[HSE06] monoclinic Pb4SeS2Te [C2/m, no. 12]: volume = 29.1 Å³/atom
[HSE12s] orthorhombic Sr2Ga2Al [Immm, no. 71]: volume = 28.5 Å³/atom
[rev-vdW-DF2] cubic ZrRh2Zn [Fm-3m, no. 225]: volume = 15.4 Å³/atom
[HSE06] Rb2PdAgF6 [Fm-3m]: volume = 16.9 Å³/atom
[SevenNet-l3i5+D3(BJ) (machine-learned potential)] monoclinic CsRbBi2F8 [C2, no. 5]: volume = 19.3 Å³/atom
[r²SCAN] cubic Ca2AuAg [Fm-3m, no. 225]: volume = 24.0 Å³/atom
[r²SCAN] cubic LiHfPtGa [F-43m, no. 216]: volume = 15.3 Å³/atom
[HSEsol] orthorhombic HfSc3Co2 [Fmm2, no. 42]: volume = 17.8 Å³/atom
[HSE06] LaCo2In2B [P4/mmm] (remark: doubtful): volume = 17.8 Å³/atom
[r2SCAN+D3(BJ)] cubic Ra2ZrTiO6 [Fm-3m, no. 225]: volume = 14.1 Å³/atom
[LDA] AgAlSe2 [P-4m2]: volume = 23.8 Å³/atom [measured: AgAlSe2 (I-42d): volume 23.83 Å³/atom (diffraction)]
[r²SCAN] Nb2CuSn [P4/mmm]: volume = 17.1 Å³/atom
[PET-OMAD-S (machine-learned potential)] rhombohedral NaZr2BiTe2 [R-3m, no. 166]: volume = 27.1 Å³/atom
[GGA-PBEsol] tetragonal NbNiPd [I4mm, no. 107]: volume = 14.2 Å³/atom
[LDA] tetragonal Au2HgPbTe4 [I-42m, no. 121]: volume = 32.2 Å³/atom
[r²SCAN] Li2InGaTe4 [I-42m]: volume = 31.3 Å³/atom